First-principles data

At the PBEsol, at 300 K with vibrations level, B2 AuZn (space group #221) shows a PBEsol volume at 300 K including vibrational effects of 15.64 A^3/atom. Experimentally, it has a volume of 15.48 Å³/atom (diffraction). According to r²SCAN, Mn5Si3-type Ti5Si3 has an atomic volume of 15.3 A^3/atom. In experiments on it, the volume is 15.57 Å³/atom (diffraction). According to r²SCAN, Ca7Mg6Si14 (space group P6/mmm) has a total solar absorptance of a smooth, flat surface of 55 %, a −ε′/ε″ (555 nm) of 0.00, a power reflection coefficient at 555 nm of 42 %, a visible light transmittance of a film 10 nm thick of 27 %, a ΔR between polarizations at 555 nm of 16 points and a second-highest principal plasma energy divided by the highest of 0.31. At the r2SCAN+rVV10 level, Ta4O5 (space group #65) shows a formation energy of -2.43 eV atom⁻¹.